hexagonal NaCuS (space group P6₃/mmc, No. 194) by PBEsol (remark: without LO-TO splitting) -> top optical phonon 283 cm-1
trigonal ZrSn₂S₂Se₄ (space group P3m1, No. 156), -2.4% [0001] uniaxial strain by MACE-MPA-0+D3(BJ) (machine-learned potential) (remark: without LO-TO splitting) -> top optical phonon 308 cm-1
tetragonal AgAu₅In₂ (space group I4/mmm, No. 139) by r2SCAN+SOC -> density of states within about 0.2 eV of the Fermi level 0.289 states/eV per atom
orthorhombic Sc₄AsSe₃ (space group Cmmm, No. 65), under biaxial strain of +3% in the (001) plane by HSE06 -> density of states within about 0.2 eV of the Fermi level 0.405 states/eV per atom, energy relative to the unstrained cell 17.68 meV/atom, mean in-plane stress, positive in tension 4.508 GPa
Mg3BeSeTe3 (space group Pmm2) by HSE06 -> lowest optical phonon at the zone centre (negative if imaginary) 54.62 cm⁻¹
monoclinic ordered Pt₄Sn₀.₅Ge₀.₅ (space group C2/m, No. 12) by PBEsol -> density of states within about 0.2 eV of the Fermi level 0.530 states/eV per atom, shear modulus (Hill average) 57.01 GPa, Young's modulus (Hill average) 156.7 GPa, Poisson's ratio (Hill average) 0.375, longitudinal speed of sound in a polycrystal 4.052 km/s, transverse speed of sound in a polycrystal 1.813 km/s
monoclinic TiO₂ (space group C2/m, No. 12) by HSE06 -> computed smallest direct gap 4.311 eV; vs lab value: TiO2 (anatase, I41/amd): smallest direct gap = 3.98 eV (experiment quoted from earlier work)
tetragonal CdPdAu₆ (space group I4/mmm, No. 139) by HSEsol (remark: doubtful) -> density of states within about 0.2 eV of the Fermi level 0.272 states/eV per atom
tetragonal Na₂CdSnS₄ (space group I4̄, No. 82), [110], [001] shear strain component = +2.25% by PBEsol -> static permittivity 7.9
α-NaAlO₂ by WC -> median energy of the optical transitions 11.98 eV
hexagonal Nb₄ZnC₂S (space group P6̄m2, No. 187) by HSE06 -> energy of formation -0.74 eV/atom
tetragonal SrPdP (space group I4₁md, No. 109), -1.5% [100] uniaxial strain by MACE-MPA-0 (machine-learned potential) (remark: without LO-TO splitting) -> top optical phonon 251 cm-1
hexagonal Y₃PdNiCuAl₃ (space group P6̄, No. 174) by MS0 -> computed band gap 0.00 eV
rhombohedral YZnAsO (space group R3̄m, No. 166) by HSE06 -> computed band gap 1.44 eV; vs lab value: YZnAsO (P4/nmm): band gap = 1.9 eV (optical)
cubic ScRhTe (space group F4̄3m, No. 216) by LDA -> volume 19.6 Å³/atom
tetragonal LaZrSi (space group P4/nmm, No. 129) by LAK -> density of states within about 0.2 eV of the Fermi level 1.187 states/eV per atom